First-principles data

GGA-PBEsol run on caesium germanium bromide [Pnma] (remark: without LO-TO splitting) finished: ω_max(Γ) = 197 cm⁻¹; vs observed: CsGeBr3 (R3m): highest zone-centre phonon 160 cm⁻¹ (powder, unpolarised Raman)
r²SCAN run on Al4ScLuS8 [C2/m] (remark: without LO-TO splitting) finished: ω_max(Γ) = 393 cm⁻¹
SevenNet-l3i5 (machine-learned potential) run on Eu2O2Se [P-3m1], -3% strain along the [11-20] axis, no transverse cell relaxation (remark: without LO-TO splitting) finished: ω_max(Γ) = 368 cm⁻¹
GGA-PBEsol run on caesium niobate [P4mm] (remark: without LO-TO splitting) finished: ω_max(Γ) = 857 cm⁻¹
GGA-PBEsol run on ordered Sr0.5Ca0.5Br [R-3m], +1.5% axial strain in the [1-100] direction (remark: without LO-TO splitting) finished: ω_max(Γ) = 158 cm⁻¹
PET-OMat-S (machine-learned potential) run on PdRhTi4 [P4/mmm] (remark: without LO-TO splitting) finished: ω_max(Γ) = 323 cm⁻¹
GFN1-xTB (tight binding) run on BAl4As5 [I-4] (remark: without LO-TO splitting) finished: ω_max(Γ) = 534 cm⁻¹
r²SCAN run on SrMg2H6 [P4/mmm] (remark: without LO-TO splitting) finished: ω_max(Γ) = 1784 cm⁻¹